First-principles data

PBE0@PBE run on rhombohedral MgZn5O6 (R3) finished: calculated band-gap energy = 3.72 eV
PET-OMat-S (machine-learned potential) run on tetragonal ordered PtGe0.5Si0.5 (P4mm) (remark: without LO-TO splitting) finished: highest phonon wavenumber at q = 0 (without LO–TO splitting) = 325 1/cm
bond-order (force field) run on CdZnTe2 (R3m), -1.2% biaxial strain in the (0001) plane finished: elastic strain energy = 1.617 meV atom⁻¹, avg. in-plane stress (+ = tension) = -0.792 GPa
DFT-PBE run on monoclinic Ti4NbN5 (C2/m) finished: ΔH_f = -1.56 eV per atom
DFT-PBEsol run on orthorhombic CoNiCu (Imm2), +3% biaxial strain parallel to (100), zero out-of-plane strain finished: avg. NN distance r_NN = 2.459 Å, smallest first-neighbour distance of copper = 2.459 Å, longest Cu bond length in the first coordination shell = 2.550 Å
DFT-PBE run on trigonal In2F (P-3m1) finished: ΔH_f = -0.97 eV per atom
GW (G₀W₀@PBE) run on trigonal ordered W0.5Mo0.5S2 (P-3m1) finished: calculated band-gap energy = 1.33 eV [measured: W0.5Mo0.5S2 (alloy, P63/mmc): band gap = 1.4 eV (photoluminescence at ambient conditions)]
DFT-PBE run on orthorhombic KBiHf2O6 (Amm2) finished: longest K bond length in the first coordination shell = 3.621 Å
DFT-PBE run on orthorhombic Fe8Co5Pd3 (Cmm2), biaxial ε_∥ = +3%, (001) plane finished: lattice parameter along the a axis = 5.689 Å, lattice parameter b = 8.663 Å, unit-cell parameter c = 8.360 Å, density = 8.550 g cm⁻³, avg. NN distance r_NN = 2.451 Å, smallest first-neighbour distance of iron = 2.392 Å
DFT-PBE run on tetragonal HfPbO4 (P-4m2), constrained to the HfZrO4 lattice finished: avg. NN distance r_NN = 2.084 Å, mean distance between the lead site and the 4 closest atoms = 2.118 Å
DFT-PBE run on rhombohedral K2LiOs2O6 (R-3), constrained to the Rb2LiOs2O6 lattice finished: maximum site-projected spin moment = 0.250 μB
PW91 run on tetragonal rutile vanadium dioxide, ferromagnetic finished: volume per atom = 10.0 A^3/atom [measured: VO2 (P42/mnm): volume = 9.77 Å³/atom (diffraction)]
DFT-PBE run on rhombohedral silver (Ag) (R-3m) (remark: doubtful) finished: mean Fermi speed = 12.99 10⁵ m/s
DFT-PBEsol run on rhombohedral AlAg (R-3m) finished: near-Fermi-level density of states (DOS, window half-width ≈ 0.2 eV) = 0.347 states/eV per atom
DFT-r2SCAN run on beta-copper(I) tetraiodomercurate(II), biaxial ε_∥ = +2.4%, (100) plane finished: volume per atom = 34.0 A^3/atom [measured: unstrained Cu2HgI4 (I-42m): volume = 32.45 Å³/atom (diffraction)]
B3LYP run on SnCSi6 (P-42m) (remark: doubtful: the k-points may have missed a band edge, or a crossing of bands) finished: calculated E_g^dir = 0.882 eV
BLYP run on rhombohedral TaCr4C5 (R-3m), ferromagnetic (remark: doubtful: it includes the strain energy of another functional's geometry) finished: ΔH_f = 0.02 eV per atom
DFT-PBEsol run on tetragonal ordered Ga0.5Al0.5As (P-4m2), biaxial ε_∥ = -3%, (001) plane finished: elastic strain energy = 15.45 meV atom⁻¹, avg. in-plane stress (+ = tension) = -3.703 GPa
DFT-r2SCAN run on monoclinic NbW2PdSi5 (Cm), constrained to the NbW2GeSi5 lattice finished: near-Fermi-level density of states (DOS, window half-width ≈ 0.2 eV) = 0.446 states/eV per atom
DFT-PBEsol run on In5N2P2As (I-4m2) finished: volume per atom = 21.5 A^3/atom
DFT-PBEsol run on rhombohedral MnSbO3 (R3m), biaxial ε_∥ = -3%, (0001) plane finished: maximum site-projected spin moment = 3.620 μB, avg. in-plane stress (+ = tension) = -8.152 GPa
PW91 run on GaAlO3 (Pm-3m) finished: near-Fermi-level density of states (DOS, window half-width ≈ 0.2 eV) = 0.423 states/eV per atom
HSEsol run on Hf4ZrSnS12, 2D sheet finished: calculated band-gap energy = 1.51 eV
PET-OMAD-S (machine-learned potential) run on zincblende mercury selenide, biaxial ε_∥ = +1.5%, (001) plane finished: elastic strain energy = 1.320 meV atom⁻¹, avg. in-plane stress (+ = tension) = 0.493 GPa
DFT-r2SCAN run on hexagonal TiCrP (P-62m) finished: lattice parameter along the a axis = 6.380 Å, unit-cell parameter c = 3.230 Å, density = 5.724 g cm⁻³, avg. NN distance r_NN = 2.396 Å, smallest first-neighbour distance of phosphorus = 2.288 Å, longest P bond length in the first coordination shell = 2.525 Å [measured: a = 6.4, c = 3.29 Å (diffraction)]
SevenNet-0+D3(BJ) (machine-learned potential) run on monoclinic Sc5GaN6 (C2/m) finished: bulk modulus B = 220 GPa
DFT-PBE run on Hf3Al3C5 (P63/mmc), +0.5% biaxial strain in the (0001) plane finished: perpendicular strain ε_⊥ along the (0001) normal = -0.250 %
DFT-PBEsol run on trigonal ordered Ga0.75Al0.25P (P3m1), uniaxial [0001] strain of +2% finished: mean transverse normal strain = -0.340 %
PBE+U run on tetragonal CuCoNbO4 (P4122) finished: volume per atom = 12.8 A^3/atom
DFT-r2SCAN run on ordered In0.5Ga0.5S, 2D sheet, biaxially strained in plane by +2% finished: m_e* = 0.22 m_0
DFT-r2SCAN run on monoclinic ordered Mg0.5Zn0.5O (C2/m) finished: calculated E_g^dir = 2.745 eV [measured: Mg0.5Zn0.5O (alloy, P63mc): band gap = 4.5 eV (film)]
optB86b-vdW run on cubic PbSrFeBiO6 (F-43m), at 4 GPa finished: near-Fermi-level density of states (DOS, window half-width ≈ 0.2 eV) = 0.282 states/eV per atom, electron spin polarization in an energy window around E_F = -81.21 %, maximum site-projected spin moment = 2.342 μB